Simulation summary

We ran HSE06@PBE on ZrSi2O6 in C222 ((100) biaxial strain, ε = -4.5%) and found that its calculated energy band gap is 6.70 eV.
When WMo in R3 (-3.6% biaxial strain in the (10-10) plane) is calculated with PBEsol, the average DOS within approximately ±0.2 eV of the Fermi level is 0.541 states/eV per atom, the elastic strain energy is 58.18 meV/atom and the average in-plane stress (tensile positive) is -16.43 GPa.
We ran WC on CuPdCo in P-3m1 ((0001) biaxial strain, ε = -0.75%) and found that its total magnetic moment per atom is 0.63 μB/atom.
We ran r2SCAN on thorium disilicide in I4/mmm and found that its mean atomic volume is 20.5 Å^3/atom. Experimentally, ThSi2 (P6/mmm) has a volume of 20.38 Å³/atom (diffraction).
We ran HSE06@PBE on ordered Ba0.5Sr0.5HfO3 in P4/mmm ((001) biaxial strain, ε = +2%) and found that its calculated energy band gap is 5.21 eV.
We ran PBEsol on In2EuSi2 in P4mm (+2.4% [001] uniaxial strain) and found that its total magnetic moment per atom is 1.38 μB/atom.
When rock-salt HfN in Fm-3m (-1% biaxial strain in the (001) plane) is calculated with PBEsol (remark: without LO-TO splitting), the highest optical phonon frequency at Γ is 541 1/cm.
When ordered In0.5Ga0.25Al0.25N in Pm is calculated with PBEsol, the mean atomic volume is 13.1 Å^3/atom.